First-principles data

Crystal; Space group; Case; experiment; Functional; Result
ordered Zr₀.₅Ti₀.₅Si; Pmmn; -; -; PBEsol; V/N 16 A^3/atom
ThOSe (thorium oxyselenide); P4/nmm; on the lattice of ThOTe; unstrained ThOSe (P4/nmm): band gap 1.65 eV (single crystal, single-crystal optical absorption); PBE0; calculated band gap 2.7 eV